Hg$_3$PSb (Pmm2, No. 25) | GGA-PBE | volume: 28.4 Å³/atom
willemite-II Si$_3$N$_4$ (I$\bar{4}$3d, No. 220), -2% strain applied along the [111] axis | DFT-LDA | energy relative to the unstrained cell: 6.374 meV/atom | uniaxial stress, positive in tension: -10.59 GPa
MnPdPt$_3$Ni$_3$ (P4mm, No. 99) | PW91 | magnetic moment: 0.66 μB/atom
InB$_3$Al$_2$N$_6$ (P3m1, No. 156) | GGA-PBE | electron effective mass: 0.82 m_e
TiVSi$_4$ (F222, No. 22) | GGA-PBEsol | density of states within about 0.2 eV of the Fermi level: 0.336 states/eV per atom
14H-SiC (P3m1, No. 156), (10$\bar{1}$0) biaxial strain, ε = +1% | GLLB-SC | calculated smallest direct gap: 4.121 eV [expt.: unstrained SiC (cubic, F-43m): smallest direct gap 6.0 eV (300 K)]
TiRuO$_4$ (Cmmm, No. 65), under +1.2% shear between [001] and [010] | CHGNet 0.3.0 (machine-learned potential) | energy relative to the unstrained cell: -0.076 meV/atom | shear stress: 0.222 GPa
In$_3$Ga$_3$AlP$_7$ (R3m, No. 160) | PBE+D3(BJ) | electron effective mass: 0.08 m_e
BiTe (Fm$\bar{3}$m, No. 225), (110) in-plane biaxial strain of +1.5%, no out-of-plane cell relaxation | GGA-PBE | mean distance to the nearest neighbour: 3.277 Å | shortest distance from Bi to its first shell of neighbours: 3.277 Å | longest distance from Bi to its first shell of neighbours: 3.301 Å
BaSrZr$_2$O$_6$ (Amm2, No. 38), (001) biaxial strain, ε = +4.5% | GGA-PBEsol | electron effective mass: 0.48 m_e
Hf2Zr4C3N3 (C2/m), +1.2% biaxial strain in the (100) plane | GGA-PBE | volume: 12.7 Å³/atom
β-GaAlO$_3$ (C2/m, No. 12), (010) biaxial strain, ε = +3.6% | HSE06@PBE | calculated band gap: 4.35 eV [expt.: GaAlO3 (alloy, R-3c): band gap 6.45 eV (film, XPS energy-loss onset)]
Al$_5$P$_4$As (Imm2, No. 44) | GGA-PBE | hole mass (harmonic mean over directions): 0.448 m_e
TaSiCSn (P3m1, No. 156) | GGA-PBEsol | density: 8.559 g/cm³ | mean distance to the nearest neighbour: 2.182 Å | lattice constant a: 3.151 Å | lattice constant c: 23.00 Å | mean distance from the Ta site to its first shell of neighbours: 2.749 Å
SnGe$_2$SiO$_8$ (C2/m, No. 12) | MACE-MPA-0 (machine-learned potential) (remark: without LO-TO splitting) | highest zone-center phonon: 792 cm-1
CdZnTe$_2$ (P3m1, No. 156), (0001) biaxial strain, ε = -1% | GLLB-SC | calculated band gap: 1.32 eV
W$_3$O$_5$S$_4$ (Amm2, No. 38) | rev-vdW-DF2 | lattice constant a: 3.762 Å | lattice constant b: 7.574 Å | lattice constant c: 17.60 Å | density: 5.032 g/cm³ | mean distance to the nearest neighbour: 1.981 Å
Ga2SeS (R3m), +1.12% shear strain between [1-100] and [0001] | PBE+D3(BJ) (remark: doubtful) | static dielectric constant: 9.7
SnSiC2 (P-4m2), on the lattice of GeSiC2 | r2SCAN+rVV10 | calculated band gap: 1.38 eV
BaCaHf$_2$O$_6$ (P4/mmm, No. 123), under 3 GPa | GGA-PBE | volume: 14.1 Å³/atom
MgSnO$_3$ (R32, No. 155) | PBE+D3 | electron effective mass: 0.25 m_e
PtNi2GeSi2 (Pm), on the lattice of CoNi2GeSi2 | SCAN | density of states within about 0.4 eV of the Fermi level: 0.242 states/eV per atom
In$_4$Se$_3$S (P3m1, No. 156) | PBE+D3(BJ) | bulk modulus: 29 GPa
S (P3$_1$21, No. 152) | HSE06 hybrid DFT | calculated smallest direct gap: 3.132 eV